First-principles data

| compound | space group | case | theory | remark | result | observed |
|---|---|---|---|---|---|---|
| K2AuAs | No. 63 | -1% (001) biaxial strain | PBEsol | - | mean electron mass 0.28 electron masses | - |
| CoCl2 | - | 2D form, uniaxial ε = +0.75% along the shortest lattice translation | PBE | - | largest spin moment on one atom 2.507 μB | - |
| Ru4CoNiAl6 | Cmmm | +2% biaxial strain in the (001) plane, other dimensions held | PBEsol | - | net moment 0.0 μB per atom | - |
| AlN | No. 194 | - | HSE06@PBE | - | calculated smallest direct gap 3.830 eV | AlN (F-43m): smallest direct gap = 5.93 eV (film, spectroscopic ellipsometry) |
| Sn3Si4C5Ge2 | Cm | - | PBEsol | - | density of states within about 0.4 eV of the Fermi level 0.186 states/eV per atom | - |
| In2AlGaSe6 | No. 8 | - | PBEsol | doubtful: it includes the strain energy of another functional's geometry | energy of formation -0.5 eV per atom | - |
| Li2TaNbO6 | No. 148 | - | PBE | - | volume 11 Å³ per atom | - |
| Ti2SiGe | P-6m2 | - | PBEsol | - | volume 17 Å³ per atom | - |